AlB2-type ScB2 [P6/mmm]
functional: r²SCAN
aggregate shear modulus: 204 GPa
effective isotropic Young modulus Y: 455 GPa
isotropic transverse contraction ratio: 0.114
elastic constant C11: 514 GPa
elastic constant C12: 46.7 GPa
elastic constant C13: 64.4 GPa
lab value: Young's modulus 480 GPa (experiment quoted from Levchenko et al.)

smithsonite (ZnCO3) [R-3c]
functional: PBE+D3
bulk elastic modulus: 125 GPa
lab value: bulk modulus 124 GPa

LuCoC2 [Amm2, no. 38]
functional: optB86b-vdW
atomic volume: 11.3 Å^3/atom

rock-salt ZrC [Fm-3m]
functional: rVV10
bulk elastic modulus: 216 GPa
lab value: bulk modulus 209 GPa (ultrasonic)

K3B6O10Br [R3m, no. 160], at the r²SCAN equilibrium geometry
functional: G0W0 from r2SCAN, plus r2SCAN's shift by spin-orbit coupling
theoretical smallest direct gap: 8.46 eV

Bi6Cu3S10I [Pnma, no. 62]
functional: vdW-DF2
remark: it relaxed far from the starting structure
atomic volume: 28.1 Å^3/atom
lab value: volume 23.98 Å³/atom (296 K, diffraction)

C-type scandia, at the r²SCAN equilibrium geometry
functional: LAK
theoretical band-gap energy: 4.61 eV
lab value: band gap 6.0 eV (cubic)

orthorhombic lanthanum gallate [Pnma, no. 62]
functional: vdW-DF3-opt2
elastic constant C33: 299 GPa
elastic constant C44: 93.3 GPa
elastic constant C66: 95.6 GPa

cubic Laves phase cerium dialuminide
functional: RPBE
magnetization M: 0.32 μB per atom

zircon-type lutetium orthovanadate
functional: RPBE
remark: without LO-TO splitting
highest phonon wavenumber at q = 0 (without LO–TO splitting): 863 cm⁻¹
lab value: highest zone-centre phonon 901 cm⁻¹ (Raman)

mullite-type Bi2Fe4O9
functional: GGA-PBEsol
ΔEf: -1.25 eV per atom

calcium tungsten oxide (CaWO4) [I41/a, no. 88]
functional: GGA-PBE
P-wave velocity: 4.42 km s⁻¹
transverse elastic wave velocity: 2.34 km s⁻¹
Debye temperature: 325 K
lab value: longitudinal speed of sound 4.553 km/s (tetragonal, 295 K, Hill average of measured adiabatic single-crystal elastic constants), transverse speed of sound 2.465 km/s (tetragonal, 295 K, Hill average of single-crystal elastic constants), Debye temperature 349.5 K (tetragonal, 293 K, from elastic constants, Hill average of measured adiabatic single-crystal elastic constants)

CsCl-type ScIr
functional: GGA-PBEsol
ΔEf: -1.01 eV per atom
lab value: formation enthalpy -180 kJ/mol (give or take 0.031, by direct synthesis calorimetry)

fluorite-type SrCl2 [Fm-3m]
functional: B3LYP
aggregate shear modulus: 13.3 GPa
effective isotropic Young modulus Y: 35.4 GPa
isotropic transverse contraction ratio: 0.325
elastic constant C11: 67.6 GPa
elastic constant C12: 16.7 GPa
elastic constant C13: 16.7 GPa
lab value: shear modulus 16.1 GPa (fluorite), Poisson's ratio 0.327 (fluorite, single crystal, 298 K, isotropic Hill average from single-crystal elastic constants, Brillouin scattering), C11 70.2 GPa (195 K, ultrasonic pulse echo), C12 16 GPa (fluorite, single crystal, 300 K, ultrasonic)

1T-TiSe2 [P-3m1]
functional: B3LYP
remark: it relaxed far from the starting structure
theoretical band-gap energy: 0.72 eV
lab value: band gap 0.08 eV (1T, normal state (1x1x1), 300 K, ARPES)

thallium metal (Tl) [P63/mmc, no. 194]
functional: r²SCAN
bulk elastic modulus: 32 GPa
lab value: bulk modulus 35.92 GPa (hcp)